DFT results

Compound  Space group  System  lab value  Method  Remark  Result
γ-zirconium monohydride  -  +0.8% biaxial strain in the (001) plane  unstrained ZrH (P42/mmc): volume = 13.01 Å³/atom (diffraction)  DFT (r2SCAN)  -  V/N 13 A^3/atom
Ca2CdPSb  Cmc2_1, no. 36  -0.5% uniaxial strain along [100]  -  DFT (r2SCAN)  -  hole effective mass mh* harmonically averaged over directions 0.438 mₑ; E_strain 0.214 meV atom⁻¹; longitudinal stress in uniaxial tension (+) or compression (−) -0.438 GPa
Yb2AgAuIn4  Amm2, no. 38  -1.5% uniaxial strain along [010]  -  rMS-RPBEl  doubtful  N(E) within ~0.2 eV of EF 0.319 states/eV per atom
2H-strontium nickelate  -  at 9 GPa  -  TASK  -  average electron effective mass 1.40 mₑ
L21 Co2FeAl  -  -  -  WC  -  orbital magnetic moment of the most magnetic element 0.062 μ_B
HfNiGeSi  P4/nmm  -  -  DFT-LDA  -  N(E) within ~0.2 eV of EF 0.541 states/eV per atom
ScInPbCl6  P312, no. 149  +1% uniaxial strain along [0001]  -  MACE-MPA-0 (machine-learned potential)  -  V/N 34 A^3/atom
BaSrYNbO6  I-4  -  -  hybrid DFT (HSE06)  -  V/N 14 A^3/atom
RbKInSb  P-6m2, no. 187  -  -  SevenNet-l3i5 (machine-learned potential)  -  formation energy -0.3 eV per atom
NbTi2O6  P-31m, no. 162  -  -  TPSS  doubtful: it includes the strain energy of another functional's geometry  formation energy -2.8 eV per atom
Sc6N  P-31m, no. 162  -  -  DFT (PBEsol)  -  V/N 21 A^3/atom
MgV4Co5  P4/mmm, no. 123  -  -  optB88-vdW  -  magnetic moment per atom 0.7 μB per atom
C16H8S3  P2_12_12_1, no. 19  -  -  r2SCAN+D3(BJ)  -  formation energy 0.0 eV per atom
palladosilicide (dipalladium silicide)  -  -  volume = 13.94 Å³/atom (diffraction)  DFT (PBEsol)  -  V/N 14 A^3/atom
Hg2MgTe3  P-3m1, no. 164  -  -  BEEF-vdW  -  V/N 30 A^3/atom
K2PdCu2Cl8  C2/m, no. 12  -  -  DFT (r2SCAN)  -  largest local spin magnetic moment μ_spin 0.558 μ_B
BaSrAl2F10  C2, no. 5  -  -  hybrid DFT (HSE06)  -  calculated band gap 9.1 eV
LaFCl2  P6_3/mmc, no. 194  +1.6% biaxial strain in the (0001) plane  -  SevenNet-l3i5+D3(BJ) (machine-learned potential)  -  V/N 25 A^3/atom
Pd4HgO8  R-3m  -  -  MGGAC  -  calculated band gap 0.0 eV
YRh4Si6  I-42m  -  -  MS0  -  N(E) within ~0.4 eV of EF 0.300 states/eV per atom
Be5Fe  F-43m, no. 216  -3% uniaxial strain along [001]  -  optB88-vdW+SOC  -  calculated band gap 0.0 eV
Sr4In5La  P4/mmm  -  -  optB88-vdW  doubtful: it includes the strain energy of another functional's geometry  formation energy -0.5 eV per atom
MoSn2  P6_222, no. 180  -  -  TM  doubtful: it includes the strain energy of another functional's geometry  formation energy -0.2 eV per atom
In4NP2As  Pm  -  -  GFN1-xTB (tight binding)  without LO-TO splitting  highest optical phonon frequency at Γ 398 cm^-1
FeTi2Si2  C2/m, no. 12  -  -  hybrid DFT (HSE06)  -  N(E) within ~0.2 eV of EF 0.259 states/eV per atom
ordered Ge0.75Si0.25  C2/m, no. 12  -  -  DFT (PBEsol)  doubtful  average electron effective mass 0.17 mₑ
Ba4TiRuO8  Cmmm, no. 65  -1% uniaxial strain along [010]  -  hybrid DFT (HSE06)  -  largest local spin magnetic moment μ_spin 1.475 μ_B
Cu2BiScSe4  Fmm2, no. 42  -  -  hybrid DFT (HSE06)  -  a 8.524 angstrom; cell parameter along the b axis 8.518 angstrom; lattice parameter c 11.61 angstrom; mass per unit volume 5.491 g/cm³; average nearest-neighbor distance ⟨dNN⟩ 2.532 angstrom
CaIn2SrCl6  R3, no. 146  -  -  hybrid DFT (HSE06)  -  mass per unit volume 2.883 g/cm³; average nearest-neighbor distance ⟨dNN⟩ 2.847 angstrom; a 7.687 angstrom; lattice parameter c 19.25 angstrom; average distance from the Sr site to its 6 nearest neighbors 2.892 angstrom
CoInGe  P4/nmm  -  -  MACE-MPA-0 (machine-learned potential)  -  V/N 17 A^3/atom
lead monosulfide  Pm-3m, no. 221  at 3 GPa  PbS (NaCl type, Fm-3m) at ambient pressure: band gap = 0.42 eV (300 K, direct)  DFT (r2SCAN)  -  calculated band gap 0.0 eV
Fr9Bi2Sb  Immm  -1.5% biaxial strain in the (010) plane  -  PET-MAD-S 1.6 (machine-learned potential)  doubtful: it relaxed to a cell whose proportions differ from the given one's by over 8%  E_strain 2.112 meV atom⁻¹; average in-plane normal stress (+ tensile, − compressive) -0.352 GPa